Crystal; Symmetry; System; experimental value; Method; Remark; Result
Li2GeTe3; Cm; Cm order; -; HSE12; -; hole mass (harmonic mean over directions) 0.264 m_e
rhombohedral Al4Zr2C5; R-3m; +1% uniaxial strain along [1-100]; unstrained Al4Zr2C5 (R3m): volume 11.86 Å³/atom (diffraction); PBEsol; -; volume 12.0 Å³/atom
trigonal Ni2CoCuIn2; P3m1; -; -; PBEsol; -; "density 9.644 g/cm³; mean distance to the nearest neighbour 2.546 Å; lattice constant a 4.231 Å; lattice constant c 5.216 Å; mean distance from the Co site to its 14 nearest neighbours 2.761 Å"
Ba2IrCuGa4; Amm2; -; -; PET-MAD-S 1.6 (machine-learned potential); -; lowest optical phonon at the zone centre (negative if imaginary) 53.62 cm⁻¹
cubic Ta2MoRe; Fm-3m; -; -; LDA; -; "density of states within about 0.2 eV of the Fermi level 0.485 states/eV per atom; mean Fermi velocity 7.002 10⁵ m/s"
trigonal AgCu8; P-31m; +1% uniaxial strain along [1-100]; -; EAM (force field); -; "energy relative to the unstrained cell 0.445 meV/atom; uniaxial stress, positive in tension 1.117 GPa"
C12H12N2Te2; P-1; +3% uniaxial strain along [001]; -; r2SCANh; -; calculated band gap 2.11 eV
orthorhombic ordered In0.6Al0.4P0.8As0.2; Imm2; -; -; PET-OMat-S (machine-learned potential); -; volume 24.6 Å³/atom
rhombohedral Sc4Pt2PdNi; R-3m; -; -; r2SCAN; -; volume 17.3 Å³/atom
6H-zinc sulfide; P63mc; +2% biaxial strain in the (10-10) plane, other dimensions held; -; PET-OMat-S (machine-learned potential); -; "energy relative to the unstrained cell 7.989 meV/atom; mean in-plane stress, positive in tension 3.018 GPa"
rhombohedral Cd5Hg2S6Se; R3m; -; -; Stillinger-Weber (force field); -; bulk modulus 61 GPa
orthorhombic Mn2CuAu3; Cmmm; +2.4% shear strain between [001] and [100]; -; MACE-MPA-0 (machine-learned potential); doubtful: it relaxed to a cell whose proportions differ from the given one's by over 8%; "energy relative to the unstrained cell 1.968 meV/atom; shear stress 1.609 GPa"
trigonal Zn3SSe2; P3m1; -; -; r2SCAN; -; calculated band gap 1.98 eV
cubic Cs3RhH6; Fm-3m; -; -; optB88-vdW; -; mean electron effective mass 0.49 m_e
C6H4BClF3NO2; C2/c; -; volume 12.17 Å³/atom (120 K, diffraction); rVV10; -; volume 11.5 Å³/atom
orthorhombic gallium arsenide; Cmcm; on the lattice of InAs; GaAs (phase not stated): band gap 1.43 eV (low-temperature grown); OFR2; -; calculated band gap 0.00 eV